DFT results

compound, space group, case, method, result, lab value
ordered Ta₀.₅Nb₀.₅N, P6̄m2, -, DFT (PBEsol), cell parameter a 2.951 Å; lattice parameter c 5.532 Å; ρ 12.02 g/cm³; mean nearest-neighbour distance 2.192 Å; shortest interatomic contact 2.190 Å, -
Al₂GaIn₃N₆, P1, -, DFT (r2SCAN), cell parameter a 3.313 Å; cell parameter along the b axis 5.387 Å; lattice parameter c 8.894 Å, -
S₂SeTeZr₂, P3m1, -, PBE+D3(BJ), cell parameter a 3.609 Å; lattice parameter c 12.64 Å, -
Ta2Co, I4/mcm, -, DFT (PBE), cell parameter a 6.126 Å; lattice parameter c 4.978 Å; ρ 14.96 g/cm³; mean nearest-neighbour distance 2.572 Å; average distance between Co and its 10 nearest neighbours 2.588 Å, "a = 6.116, c = 4.969 Å (diffraction)"
pyrargyrite silver orthothioantimonite, -, -, DFT (PBEsol), cell parameter a 10.64 Å; lattice parameter c 9.119 Å, "a = 11.02, c = 8.73 Å (pyrargyrite)"
CsCl (caesium chloride), -, "slab cut parallel to the (110) plane, approximately 8 Å thick", DFT-LDA, cell parameter a 3.964 Å; cell parameter along the b axis 5.606 Å; mean nearest-neighbour distance 3.414 Å; out-of-plane distance between the outermost atoms 5.566 Å, -
ordered Ga₀.₅Al₀.₅N, Pmc2₁, "magnesium substituting for aluminum, on 1 of 8 sublattice sites", DFT (PBE), cell parameter a 3.191 Å; cell parameter along the b axis 5.521 Å; lattice parameter c 5.164 Å; ⟨d⟩ from the doped site to its 4 NNs 2.057 Å; change in average atomic volume 1.490 %, -
W3VS8, Pmm2, -, PBE+D3(BJ), cell parameter a 3.152 Å; cell parameter along the b axis 11.93 Å; lattice parameter c 5.464 Å, -